- tetragonal Sr2HfNbO6 (space group P4/mmm, tetragonal): PBEsol volume 13 Å³/atom
- rhombohedral GeSi3O8 (space group R3m, rhombohedral): PBE volume 18 Å³/atom
- monoclinic GePSe3 (space group P2_1/c, monoclinic): PBE mean electron mass 0.74 m_e
- cubic barium titanate (space group Pm-3m, cubic): TPSS calculated smallest direct gap 2.091 eV; vs expt.: band gap = 3.41 eV (thermal gap from high-temperature equilibrium conductivity (above 600 C), conductivity minimum vs PO2)
- monoclinic TaPtS4 (space group P2/m, monoclinic), at 3 GPa: PBE+D3(BJ) density of states within about 0.2 eV of the Fermi level 0.574 states/eV per atom
- hexagonal Pd8In3Bi (space group P-6m2, hexagonal): MACE-MPA-0 (machine-learned potential) energy of formation -0.4 eV/atom
- tetragonal AuIn2Sn2 (space group I4/mmm, tetragonal), fixed CuIn2Sn2 cell: PBEsol density of states within about 0.2 eV of the Fermi level 0.402 states/eV per atom
- RuAl2 (space group Fddd): PET-MAD-S 1.6 (machine-learned potential) lowest optical phonon at the zone centre (negative if imaginary) 126.7 cm⁻¹
- BaSrNiAsO6 (space group F-43m), +3% uniaxial strain along [001]: PBEsol energy relative to the unstrained cell 5.341 meV/atom, uniaxial stress, positive in tension 4.579 GPa
- PbMgSe2 (space group P3m1): RPBE volume 35 Å³/atom
- hexagonal GaSe (gallium selenide) (space group P-6m2, hexagonal): HSE06 calculated smallest direct gap 1.680 eV; vs expt.: smallest direct gap = 2.03 eV (ε, single crystal, optical absorption)
- monoclinic Al2YLuO6 (space group Pm, monoclinic): MACE-MPA-0 (machine-learned potential) bulk modulus 171 GPa
- TaS2, sheet, -1% biaxial strain in its plane: MS2 density of states within about 0.2 eV of the Fermi level 0.729 states/eV per atom, energy relative to the unstrained cell 3.560 meV/atom, mean in-plane stress, positive in tension -1.751 N/m
- FeSi (space group P213), on the lattice of RuSi: PBE bulk modulus 63 GPa; vs expt.: unstrained FeSi (B20, P213): bulk modulus = 184.7 GPa (powder, 300 K, X-ray diffraction in diamond anvil cell)
- orthorhombic Ti2GeO6 (space group C222, orthorhombic): PBEsol lowest optical phonon at the zone centre (negative if imaginary) -35.94 cm⁻¹, mean electronic relative permittivity 3.234, long-wavelength refractive index (mean over directions) 1.798
- hexagonal Nb2VN3 (space group P-6m2, hexagonal): PET-OMAD-S (machine-learned potential) volume 10 Å³/atom